We ran r2SCAN+D3(BJ) on C8H6S2 [P21/c] and found that its bulk modulus B is 11 GPa. We ran r2SCAN on rhombohedral C3Cr5Ga2 [R-3m, No. 166] and found that its magnetic moment per atom is 0.6 μB/atom. When cubic CuIn4 [Im-3m, No. 229] is calculated with PBEsol, the density of electronic states g(E) within roughly 0.2 eV on either side of the Fermi level is 0.390 states/eV per atom. When tetragonal Al2AsGaP2 [I4mm, No. 107] (+1.5% biaxial strain in the (110) plane) is calculated with r2SCAN, the mean atomic volume is 17 A^3/atom. We ran r2SCAN+D3(BJ) on monoclinic FOP [P21, No. 4] (+2.4% uniaxial strain along [001]) and found that its CBM effective mass is 1.95 m_e. When tetragonal Br6K2Sn [I4/m, No. 87] (on the lattice of K2GeBr6) is calculated with r2SCAN, the median optical transition energy is 8.139 eV. We ran PBEsol+DMFT on rhombohedral AgCo3In2Sn2 [R3m, No. 160] and found that its maximum PM-phase persistent d-shell moment is 0.397 μB, its max. instantaneous d moment is 1.421 μB and its quasiparticle mass enhancement is 1.633. We ran PBEsol+SOC on monoclinic La2O7Si2 [C2/m, No. 12] and found that its CBM effective mass is 0.61 m_e. We ran LDA on Ba3Mg2Cu2Sb4 [P-3m1] (remark: doubtful: the gap is so narrow that the bands may be inverted) and found that its hole effective mass (harmonic mean over directions) is 0.137 m_e. When tetragonal Mg2Pd3Sc [P4/mmm, No. 123] is calculated with vdW-DF-C09, the mean atomic volume is 16 A^3/atom. We ran PBEsol on cubic AlLuPt2 [Fm-3m, No. 225] (on the lattice of ScPt2Al) and found that its density of electronic states g(E) within roughly 0.2 eV on either side of the Fermi level is 0.403 states/eV per atom and its ⟨vF⟩ is 8.196 10⁵ m/s. When tetragonal Ag2AuGa4Sr [I4/mmm, No. 139] (+3.6% uniaxial strain along [001], other dimensions held) is calculated with PET-OMat-S (machine-learned potential) (remark: doubtful: it relaxed to a cell whose proportions differ from the given one's by over 8%), the E(ε) − E(0) is 5.695 meV atom⁻¹ and the uniaxial tensile stress (negative in compression) is 2.167 GPa. We ran PBEsol on orthorhombic Fe3GeN [Cmcm, No. 63] and found that its mass density is 8.260 g/cm^3, its mean distance to the closest neighbouring atom is 1.986 angstrom, its cell parameter a is 2.761 angstrom, its b is 9.898 angstrom, its c is 7.479 angstrom and its ⟨dNN⟩ (Fe site, 2-fold coordination) is 1.889 angstrom. We ran r2SCAN+rVV10 on NaBa4Ta3O12 [Im-3m] (+1.5% shear strain between [110] and [001]) and found that its E(ε) − E(0) is 0.853 meV atom⁻¹ and its tangential stress is 1.297 GPa. We ran LDA on tetragonal AgBiTe2 [P4/mmm, No. 123] and found that its density of electronic states g(E) within roughly 0.4 eV on either side of the Fermi level is 0.460 states/eV per atom and its E − E(R-3m) is 114.5 meV atom⁻¹. When monoclinic Be2S3TeZn2 [Cm, No. 8] is calculated with r2SCAN (remark: doubtful), the hole effective mass (harmonic mean over directions) is 0.367 m_e. We ran MS2 on monoclinic Cu2MgSSe3Si [Cm, No. 8] (+1.6% biaxial strain in the (001) plane) and found that its CBM effective mass is 0.18 m_e. When Ni3Pd [I4/mmm] (spins ferromagnetic) is calculated with HSE06, the magnetic moment per atom is 0.8 μB/atom. Experiment gives Ni0.75Pd0.25 (alloy, Fm-3m) a saturation moment per atom of 0.59 μB. We ran SCAN on monoclinic MoTa2Te6 [C2/m, No. 12] (remark: doubtful) and found that its density of electronic states g(E) within roughly 0.2 eV on either side of the Fermi level is 0.283 states/eV per atom. When orthorhombic Al4CuNiRh2 [Amm2, No. 38] (at 20 GPa) is calculated with HSE06, the density of electronic states g(E) within roughly 0.2 eV on either side of the Fermi level is 0.242 states/eV per atom. When tetragonal CuGa4Rh5 [P4/mmm, No. 123] is calculated with PET-OMat-S (machine-learned potential), the bulk modulus B is 179 GPa. We ran HSE06 on LiAg2TaSe4 [I-4] (-4.5% uniaxial strain along [100]) (remark: doubtful) and found that its CBM effective mass is 0.71 m_e. When tetragonal AgF4Sc [P4/mmm, No. 123] is calculated with PET-MAD-S 1.6+D3(BJ) (machine-learned potential) (remark: without LO-TO splitting), the top zone-centre optical mode is 473 cm-1. When triclinic As3Be2GePSn [P1, No. 1] (at 0.5 GPa) is calculated with HSE06, the calculated band gap is 1.3 eV.